DFT results

MACE-MPA-0 (machine-learned potential) run on Co7Cu intermetallic (space group Fm-3m) finished: shear modulus (Hill average) = 96.37 GPa, Young's modulus (Hill average) = 249.5 GPa, elastic constant C11 = 279.4 GPa, elastic constant C12 = 163.6 GPa, elastic constant C44 = 135.6 GPa, Poisson's ratio (Hill average) = 0.294
PET-OMat-S (machine-learned potential) run on cesium copper zirconium telluride Cs2Cu2ZrTe4 (space group C222) finished: lowest optical phonon at the zone centre (negative if imaginary) = 44.92 cm⁻¹
DFT-PBEsol run on TiNb2Pb intermetallic (space group P42/mmc) finished: density of states within about 0.2 eV of the Fermi level = 1.580 states/eV per atom, largest spin moment on one atom = 0.000 μB
PET-OMat-S (machine-learned potential) run on silver chloride Ag3Cl5 (space group C2/m), +2% uniaxial strain along [010] finished: volume = 27 Å³/atom
DFT-PBEsol run on LaAu2CdGa2 intermetallic (space group P-3m1), +3% uniaxial strain along [0001] (remark: doubtful) finished: energy relative to the unstrained cell = 3.452 meV/atom
WC run on Au (space group Fm-3m), -2.4% uniaxial strain along [110] finished: density of states within about 0.2 eV of the Fermi level = 0.288 states/eV per atom, mean Fermi velocity = 13.37 10⁵ m/s
hybrid DFT (HSE06) run on aluminum gallium oxide Al3GaO4 (space group C2), -2% biaxial strain in the (001) plane finished: lattice constant a = 4.895 Å, lattice constant b = 8.125 Å, lattice constant c = 5.015 Å, density = 3.610 g/cm³, mean distance to the nearest neighbour = 1.879 Å, shortest distance from Al to its first shell of neighbours = 1.840 Å
PET-MAD-S 1.6 (machine-learned potential) run on γ-ZrH (space group P42/mmc) (remark: without LO-TO splitting) finished: highest zone-center phonon = 1438 cm-1
MACE-MPA-0 (machine-learned potential) run on Y8AsP3Sb4 (space group I4/mmm) finished: volume = 27 Å³/atom
r²SCANh run on α-SnSe (space group Pnma), +0.75% uniaxial strain along [001] finished: calculated smallest direct gap = 1.571 eV [experiment: unstrained SnSe (orthorhombic layered, Pnma): smallest direct gap 1.06 eV (single crystal, 300 K, spectroscopic ellipsometry)]
DFT (r2SCAN) run on L12 Pt3Fe (space group Pm-3m), +1.6% uniaxial strain along [111] (remark: not the ground state) finished: volume = 15 Å³/atom [experiment: unstrained Pt3Fe (Pm-3m): volume 14.42 Å³/atom (diffraction)]
DFT (LDA) run on CSe2 (space group P42/mnm), at 3 GPa (remark: without LO-TO splitting) finished: highest zone-center phonon = 1298 cm-1
MACE-MPA-0 (machine-learned potential) run on Hg2Pb2SeTe3 (space group Cm) (remark: without LO-TO splitting) finished: highest zone-center phonon = 140 cm-1
DFT (r2SCAN) run on vanadium nickel silicide VNiSi3 (space group P2/m) finished: density of states within about 0.2 eV of the Fermi level = 0.383 states/eV per atom, spin polarisation near the Fermi level = 36.58 %, largest spin moment on one atom = 2.033 μB
HSE06+D3 run on C14H12N2Se4 (space group P-1), at 2 GPa finished: volume = 11 Å³/atom
DFT (r2SCAN) run on barium iron oxide BaFe4O7 (space group P63/m), +2.25% uniaxial strain along [1-100] (remark: not the ground state) finished: magnetic moment = 1.7 μB/atom
DFT (LDA) run on nickel tantalum fluoride NiTaF6 (space group I4/mmm) finished: magnetic moment = 0.1 μB/atom
DFT-PBEsol run on HfAu5Zn4 intermetallic (space group P4/mmm), -1% biaxial strain in the (001) plane finished: calculated band gap = 0.0 eV
DFT-PBEsol run on Mg3Zn3SeTe5 (space group P3m1) finished: formation energy = -0.6 eV/atom
DFT-PBEsol run on RuCo6Ag3 intermetallic (space group P3m1), +3.6% uniaxial strain along [1-100] finished: magnetic moment = 0.9 μB/atom
DFT (LDA) run on indium telluride InTe, free-standing 2D crystal finished: lowest optical phonon at the zone centre (negative if imaginary) = 32.21 cm⁻¹
SevenNet-l3i5 (machine-learned potential) run on tantalum titanium oxide Ta3TiO8 (space group I-42m) finished: volume = 11 Å³/atom
SevenNet-0 (machine-learned potential) run on cesium barium cadmium arsenide Cs2BaCdAs2 (space group I4mm) (remark: doubtful: it relaxed to a cell whose proportions differ from the given one's by over 8%) finished: formation energy = -0.6 eV/atom
LAK run on full-Heusler Ru2TiSi, -0.5% uniaxial strain along [110] finished: energy relative to the unstrained cell = 0.401 meV/atom, uniaxial stress, positive in tension = -1.801 GPa